Simulation summary

When rock-salt RbCl [Fm-3m] is calculated with B3LYP, the calculated energy band gap is 6.6 eV. When RbCl (Fm-3m) is measured, the band gap is 8.5 eV.
When Hf2PtNiGe2 [P-4m2] (-1% biaxial strain in the (001) plane) is calculated with GW (G0W0 from PBE), the calculated energy band gap is 0.7 eV.
When MgB2H8 [P42nm] (-1% biaxial strain in the (100) plane) is calculated with HSE06@PBE, the calculated energy band gap is 6.6 eV.
We ran PBEsol on AlIn5N6 [P-4m2] (+1.5% isotropic strain within the (001) plane) and found that its calculated energy band gap is 0.0 eV.
We ran HSE06@PBE on In2Si2O7 [C2/m] (at 6 GPa) and found that its calculated energy band gap is 4.9 eV.
When AlB2-type ZrB2 is calculated with rSCAN, the calculated energy band gap is 0.0 eV.
We ran rev-vdW-DF2 on ZrS2 [Pca21] (+1.5% axial strain along [100] at fixed cross-section) and found that its calculated energy band gap is 0.8 eV. In the lab, unstrained ZrS2 (1T, P-3m1) shows a band gap of 1.7 eV.
When HfTiS4 [P-3m1] (-1% biaxial strain in the (0001) plane) is calculated with optB88-vdW, the calculated energy band gap is 0.3 eV.
We ran GW (G0W0 from PBE) on Na2S [P63/mmc] and found that its calculated energy band gap is 3.1 eV.
We ran PBEsol on V5HfN6 [P-6m2] (at the lattice parameters of HfNb5N6) and found that its calculated energy band gap is 0.0 eV.
When TiZrPb2O6 [Amm2] is calculated with HSE06, the calculated energy band gap is 3.3 eV.
When Zn4SiGe3N8 [P1] (uniaxial [010] strain of -1.2%) is calculated with r2SCAN+D3(BJ), the calculated energy band gap is 2.5 eV.
When Li2ClF [P4/mmm] is calculated with GW (G0W0 from PBE), the calculated energy band gap is 9.8 eV.
We ran HSE06+D3(BJ)-ATM on Al2Cd2InScO8 [Pm] and found that its calculated energy band gap is 3.0 eV.
When CuAu-ordered AlGaN2 is calculated with PBE, the calculated energy band gap is 2.7 eV.
When an isolated sheet of MoWSe3Te (uniaxial ΔL/L_0 = -0.75% along the in-plane direction orthogonal to a shortest lattice vector) is calculated with HSE06@PBE, the calculated energy band gap is 1.8 eV.
When PbSi2 [C2/m] is calculated with rev-vdW-DF2, the calculated energy band gap is 0.0 eV.
When Be4TeO7 [F-43m] is calculated with PBE, the calculated energy band gap is 1.5 eV.
When BiAgO2 [R-3m] is calculated with B3LYP+SOC, the calculated energy band gap is 1.9 eV.
When AlInO3 [R3m] is calculated with HSE06, the calculated energy band gap is 3.6 eV.
We ran PBE on diamond (C) and found that its calculated energy band gap is 4.5 eV. Measurements on it find a band gap of 5.48 eV (diamond, CVD).
When GaIn2PAs2 [P-4m2] (+2% isotropic strain within the (001) plane) is calculated with PBEsol, the calculated energy band gap is 0.0 eV.
We ran PBE0@PBE on a sheet of InGaS2 and found that its calculated energy band gap is 3.7 eV.
When hexagonal RuHfP (-3% (11-20) biaxial strain, out-of-plane dimension fixed) is calculated with PBEsol, the calculated energy band gap is 0.0 eV. Measurements on unstrained RuHfP (hexagonal Fe2P type, P-62m) find a band gap of 0 eV (a metal, no gap).
We ran r²SCAN on YGaO3 [R-3c] and found that its calculated energy band gap is 4.5 eV.
When wurtzite CdSe (+1.6% (11-20) biaxial strain, out-of-plane dimension fixed) is calculated with HSE06@PBE, the calculated energy band gap is 1.3 eV. When unstrained CdSe (P63mc) is measured, the band gap is 1.74 eV (300 K).
We ran HSE06@PBE on SnGeSi4O12 [C2] (at 2 gigapascals) and found that its calculated energy band gap is 5.6 eV.
We ran PBEsol+D3 on InGa3Se4 [P3m1] (-0.5% biaxial strain in the (0001) plane) and found that its calculated energy band gap is 0.6 eV.
When Ca6P3Br2Cl [P31m] is calculated with PBE+D3(BJ), the calculated energy band gap is 1.9 eV.
We ran PBEsol on PtPdFeMn [Pmm2] (remark: not the ground state) and found that its calculated energy band gap is 0.0 eV.
When an isolated sheet of SnWSe4 is calculated with HSE03, the calculated energy band gap is 0.0 eV.
We ran PBE on NbScO4 [Cmmm] (+1.2% isotropic strain within the (010) plane) and found that its calculated energy band gap is 2.1 eV. As measured, unstrained NbScO4 (monoclinic wolframite-type, P2/c) has a band gap of 4.8 eV (powder, UV-vis diffuse reflectance).